## trigonal Ge3Si (#156), -0.5% uniaxial deformation along [0001]
DFT-PBE results
softest optical mode frequency at q = 0 (negative if unstable): 59.61 cm^-1

## tetragonal lithium gallate (#99)
rev-vdW-DF2 results
average volume per atom: 13.6 Å^3/atom
lab value: LiGaO2 (Pna21): volume 10.75 Å³/atom (diffraction)

## ZnCdO2 (P4/mmm)
PET-OMat-S (machine-learned potential) results
average volume per atom: 12.2 Å^3/atom

## hexagonal TaWB4 (#187)
vdW-DF-C09 results
mean density of states in a window of roughly ±0.4 eV centred on EF: 0.228 states/eV per atom

## tetragonal TiV4Si3 (#140), (001) biaxial strain, ε = -3%
DFT-PBE results
average volume per atom: 13.0 Å^3/atom

## tetragonal Ag2AlGaS4 (#82)
DFT-r2SCAN results
CBM effective mass: 0.22 m_e

## tetragonal Ga4AlP5 (#82)
DFT-PBE results
remark: doubtful
CBM effective mass: 0.37 m_e

## monoclinic In3Al3P4As2 (#8), (010) biaxial strain, ε = -0.8%
PBEsol+D3 results
orientationally averaged effective hole mass (harmonic average): 0.267 m_e

## β-NbNO, +1.5% uniaxial deformation along [001]
DFT-PBE results
strain-induced change in total energy: 2.617 meV atom⁻¹
stress along the uniaxial loading direction (positive for tension): 5.398 GPa

## MoSeTe, two-dimensional crystal
LAK results
remark: doubtful
EA: 4.42 eV

## orthorhombic CoPd3B2 (#42)
DFT-PBEsol results
mean density of states in a window of roughly ±0.2 eV centred on EF: 0.629 states/eV per atom
DOS spin polarization near EF: -30.74 %
largest atomic spin magnetic moment: 1.161 μB

## CsCl-type cesium iodide (#221)
DFT-PBE results
orientationally averaged electronic relative permittivity εr,∞: 3.195
lab value: electronic permittivity 3 (mid-infrared, as embedding medium)